DFT-r2SCAN run on spinel CdCr2S4, ferromagnetic order finished: mean atomic volume = 19.4 Å3/atom [expt.: CdCr2S4 (Fd-3m): volume = 19.05 Å³/atom (diffraction)]
PW91 run on NbW (Cmmm) finished: density of states at the Fermi level = 0.599 states/eV per atom, mean Fermi speed = 7.882 10⁵ m/s
DFT-r2SCAN run on Cd3S2Te (P3m1) finished: mean atomic volume = 28.3 Å3/atom
DFT-PBE run on Ba2ZrTiO6 (Fm-3m) (remark: doubtful) finished: calculated smallest valence-to-conduction band gap at the same k-point = 2.327 eV